[r2SCAN+U] cobalt oxide CoO (space group P63/mmc, hexagonal): highest magnetic moment on any atom = 2.58 μ_B, energy of the lowest non-ferromagnetic order relative to the ferromagnetic state = -65.1 meV per magnetic atom [measured: CoO (NaCl type, Fm-3m): ordered moment 3.8 μB (for Co, extrapolated to 0 K)]
[DFT-r2SCAN] HfFe4P2 (space group P42/mnm): highest magnetic moment on any atom = 2.42 μ_B, magnetisation μ0M = 1.21 T, absolute value of the spin polarization at EF = 44 %, energy of the lowest non-ferromagnetic order relative to the ferromagnetic state = 59.6 meV per magnetic atom
[DFT-r2SCAN] Fe2Pd3Al6 (space group P-3m1): highest magnetic moment on any atom = 1.93 μ_B, magnetisation μ0M = 0.00 T, absolute value of the spin polarization at EF = 0.00 %, energy of the lowest non-ferromagnetic order relative to the ferromagnetic state = -76 meV per magnetic atom
[r2SCAN+U+rVV10] CrSi2O5 (space group C2/m, monoclinic): highest magnetic moment on any atom = 2.90 μ_B, magnetisation μ0M = 0.00 T, energy of the lowest non-ferromagnetic order relative to the ferromagnetic state = -165 meV per magnetic atom
[DFT-r2SCAN] intermetallic Co7Ni2Al (space group P2/m, monoclinic): highest magnetic moment on any atom = 2.06 μ_B, magnetisation μ0M = 1.49 T, absolute value of the spin polarization at EF = 61 %, energy of the lowest non-ferromagnetic order relative to the ferromagnetic state = 21 meV per magnetic atom
[DFT-r2SCAN] strontium vanadium silicide SrV4Si2 (space group Cmmm, orthorhombic) (remark: the magnetic order is undecided): highest magnetic moment on any atom = 0.79 μ_B, magnetisation μ0M = 0.00 T, absolute value of the spin polarization at EF = 0.00 %, energy of the lowest non-ferromagnetic order relative to the ferromagnetic state = -3.2 meV per magnetic atom
[r2SCAN+U] potassium silver iron fluoride KAgFeF6 (space group I-4, tetragonal) (remark: the magnetic order is undecided): highest magnetic moment on any atom = 3.96 μ_B, magnetisation μ0M = 0.00 T, energy of the lowest non-ferromagnetic order relative to the ferromagnetic state = 0.0 meV per magnetic atom
[DFT-r2SCAN] cobalt nickel germanide Co2NiGe (space group F-43m, cubic) (remark: the magnetic order is undecided): highest magnetic moment on any atom = 2.00 μ_B, magnetisation μ0M = 0.00 T, absolute value of the spin polarization at EF = 0.00 %
[r2SCAN+U] iron tantalum oxide FeTaO4 (space group I41md, tetragonal): highest magnetic moment on any atom = 4.00 μ_B, magnetisation μ0M = 0.00 T, energy of the lowest non-ferromagnetic order relative to the ferromagnetic state = -86 meV per magnetic atom [measured: FeTaO4 (P42/mnm): ordered moment 2.96 μB (for Fe, 77 K)]
[r2SCAN+U] yttrium iron scandium oxide YFeSc2O6 (space group Ibca, orthorhombic): highest magnetic moment on any atom = 3.97 μ_B, energy of the lowest non-ferromagnetic order relative to the ferromagnetic state = -7 meV per magnetic atom
[DFT-r2SCAN] vanadium gold nitride VAu2N (space group C2/m, monoclinic): highest magnetic moment on any atom = 1.16 μ_B, magnetisation μ0M = 0.00 T, absolute value of the spin polarization at EF = 0.00 %, energy of the lowest non-ferromagnetic order relative to the ferromagnetic state = -138 meV per magnetic atom
[DFT-r2SCAN] yttrium manganese carbide YMn4C4 (space group I4/m, tetragonal): highest magnetic moment on any atom = 2.08 μ_B, magnetisation μ0M = 0.18 T, absolute value of the spin polarization at EF = 17 %, energy of the lowest non-ferromagnetic order relative to the ferromagnetic state = -50 meV per magnetic atom
[DFT-r2SCAN] TiWSn2 (space group P3m1): highest magnetic moment on any atom = 0.89 μ_B, magnetisation μ0M = 0.00 T, absolute value of the spin polarization at EF = 0.00 %
[DFT-r2SCAN] ZnFe2S4 (space group I-42m): highest magnetic moment on any atom = 3.42 μ_B, magnetisation μ0M = 0.00 T, energy of the lowest non-ferromagnetic order relative to the ferromagnetic state = -498.9 meV per magnetic atom
[r2SCAN+rVV10] FeGeS2 (space group C222, orthorhombic): highest magnetic moment on any atom = 3.17 μ_B, magnetisation μ0M = 0.00 T, energy of the lowest non-ferromagnetic order relative to the ferromagnetic state = -214 meV per magnetic atom
[DFT-r2SCAN] rhenium manganese aluminum carbide ReMn2AlC (space group P4/mmm, tetragonal): highest magnetic moment on any atom = 2.81 μ_B, magnetisation μ0M = 0.00 T, absolute value of the spin polarization at EF = 0.00 %, energy of the lowest non-ferromagnetic order relative to the ferromagnetic state = -61 meV per magnetic atom
[r2SCAN+U+rVV10] VSbO4Se (space group P21212, orthorhombic) (remark: the magnetic order is undecided): highest magnetic moment on any atom = 1.56 μ_B, magnetisation μ0M = 0.23 T, energy of the lowest non-ferromagnetic order relative to the ferromagnetic state = 0.0 meV per magnetic atom
[DFT-r2SCAN] potassium cobalt telluride KCo2Te2 (space group Cmcm, orthorhombic): highest magnetic moment on any atom = 2.03 μ_B, magnetisation μ0M = 0.00 T, energy of the lowest non-ferromagnetic order relative to the ferromagnetic state = -43 meV per magnetic atom
[DFT-r2SCAN] iron nitride Fe2N (space group P-1, triclinic): highest magnetic moment on any atom = 2.90 μ_B, magnetisation μ0M = 1.19 T, absolute value of the spin polarization at EF = 33 %, energy of the lowest non-ferromagnetic order relative to the ferromagnetic state = -46 meV per magnetic atom [measured: Fe2N (Pbcn): ordered moment 0.06 μB (for Fe, average moment per Fe); Fe2N (ζ, Pbcn): saturation moment per atom 0.033 μB (0 K)]
[r2SCAN+rVV10] yttrium niobium sulfide Y2NbS5 (space group P-3, trigonal): highest magnetic moment on any atom = 0.34 μ_B, magnetisation μ0M = 0.01 T, absolute value of the spin polarization at EF = 47 %, energy of the lowest non-ferromagnetic order relative to the ferromagnetic state = -6 meV per magnetic atom
[HSEsol] Cu2FeGaS4 (space group I-42m): highest magnetic moment on any atom = 3.73 μ_B, magnetisation μ0M = 0.00 T, energy of the lowest non-ferromagnetic order relative to the ferromagnetic state = -43 meV per magnetic atom
[r2SCAN+U] NiMn2Sb2O10 (space group P42/mnm, tetragonal): highest magnetic moment on any atom = 2.55 μ_B, magnetisation μ0M = 0.00 T, energy of the lowest non-ferromagnetic order relative to the ferromagnetic state = -7 meV per magnetic atom
[DFT-r2SCAN] Ba3NiTe4 (space group Cmcm) (remark: the magnetic order is undecided): highest magnetic moment on any atom = 0.30 μ_B, magnetisation μ0M = 0.01 T, absolute value of the spin polarization at EF = 3 %, energy of the lowest non-ferromagnetic order relative to the ferromagnetic state = 0.0 meV per magnetic atom
[DFT-r2SCAN] intermetallic V2Pd3 (space group Immm, orthorhombic): highest magnetic moment on any atom = 1.77 μ_B, magnetisation μ0M = 0.00 T, absolute value of the spin polarization at EF = 0.00 %, energy of the lowest non-ferromagnetic order relative to the ferromagnetic state = -141 meV per magnetic atom